DFT results

At the HSE06 level, Ca2CrP3 (P-1) shows a V/N of 20.3 Å³ per atom. According to PBEsol, ordered Mo$_{0.5}$W$_{2.5}$Ta (No. 6) has a V/N of 16.0 Å³ per atom. At the HSE06 level, HgAgKS$_{2}$ (No. 12) (-3% biaxial strain in the (010) plane) shows a V/N of 26.8 Å³ per atom. At the r²SCAN+D3(BJ) level, C$_{4}$H$_{6}$O$_{4}$ (No. 14) shows a cell length a of 3.693 Å, a cell parameter along the b axis of 10.27 Å, a c lattice constant of 6.845 Å, a mass per unit volume of 1.536 g cm⁻³, an average nearest-neighbor distance of 1.153 Å and a conventional unit-cell parameter β of 100.2 degrees. In experiments on C4H6O4 (P21/c), a = 3.808, b = 11.742 Å (150 K, X-ray diffraction, on the paper's own axes). At the mBJ level, TaScBa$_{2}$O$_{6}$ (No. 123) shows a reciprocal of the direction-averaged inverse hole effective mass of 1.892 mₑ. According to WC, Ge$_{3}$Si$_{4}$C$_{3}$ (No. 160) (on the lattice of Sn3Si4C3) (remark: doubtful) has a DOS within ~0.2 eV of E$_{F}$ of 0.110 states/eV per atom. At the rVV10 level, C$_{6}$H$_{9}$TlF$_{3}$NO (No. 14) shows a bulk modulus of 15 GPa. At the revTPSS level, Be$_{2}$Hg$_{2}$MgSe$_{5}$ (No. 119) shows a calculated bandgap energy of 0.97 eV. At the r²SCAN level, Sr4Ni3PtIn4 (Pm) shows an average Pt-site bond length (9 nearest neighbors) of 3.038 Å. At the TASK level, CrN (No. 139) (-2% uniaxial strain along [100]) shows a DOS within ~0.4 eV of E$_{F}$ of 0.279 states/eV per atom and a largest single-site spin moment (m$_{max}$) of 2.766 Bohr magnetons. Experiment gives unstrained CrN (orthorhombic, Pnma) an ordered moment of 2.4 μB (for Cr). At the vdW-DF-cx level, δ-Sb$_{2}$Te (+4.5% shear strain between [11-20] and [1-100]) shows a calculated bandgap energy of 0.00 eV. According to r²SCAN, AlCo$_{3}$Nb$_{2}$ (No. 123) (+1.5% biaxial strain in the (110) plane) has a cell length a of 2.774 Å, a c lattice constant of 10.25 Å, a mass per unit volume of 8.206 g cm⁻³, an average nearest-neighbor distance of 2.542 Å, a d$_{min}$(Al–first shell) of 2.431 Å and a maximum first-shell Al–neighbour separation r$_{max}$ of 2.482 Å. At the HSE06 level, ZrNH (No. 131) shows a calculated bandgap energy of 0.00 eV. According to mBJ, ordered Cd$_{0.5}$Zn$_{0.5}$Te (No. 33) (-2.4% uniaxial strain along [001]) has a calculated minimum vertical band gap of 2.095 eV. According to HISS, Cu$_{2}$Cd$_{2}$MgO$_{5}$ (No. 8) (remark: not the ground state; doubtful) has a calculated bandgap energy of 2.67 eV. According to rigid-ion Morse (force field), SnSi2O6 (C222) (-2.4% biaxial strain in the (001) plane) has a V/N of 16.5 Å³ per atom. According to r²SCAN, SnBe$_{2}$SiP$_{4}$ (No. 82) has a V/N of 18.2 Å³ per atom. At the r²SCAN level, Cr2Fe5Ni (I4/mmm) (remark: doubtful) shows a net magnetization of 0.72 Bohr magnetons per atom. According to HSE06+D3(BJ), C14H10B2Cl4O4 (P-1) has a calculated minimum vertical band gap of 3.826 eV. At the mTASK level, Mg$_{2}$Pb$_{2}$SSe$_{3}$ (No. 99) (at 6 GPa) shows a reciprocal of the direction-averaged inverse hole effective mass of 0.282 mₑ. At the r²SCAN level, Ga$_{4}$NPSb$_{2}$ (No. 160) shows an E$_{form}$ of -0.04 eV per atom. At the HSE06+D3(BJ) level, C4H12CdI2N4Se4 (Fdd2) shows a calculated bandgap energy of 2.99 eV. At the r²SCAN+rVV10+SOC level, Pb$_{2}$Ag$_{2}$Sr (No. 129) (remark: doubtful) shows a DOS within ~0.2 eV of E$_{F}$ of 0.481 states/eV per atom. At the r²SCAN level, T-NbYO$_{4}$ (+1% biaxial strain in the (001) plane) shows a median photon energy hν for optical transitions of 8.530 eV, a strain-induced change in total energy of 2.333 meV atom⁻¹ and a mean in-plane stress σ$_{∥}$ (positive = tensile) of 3.299 GPa.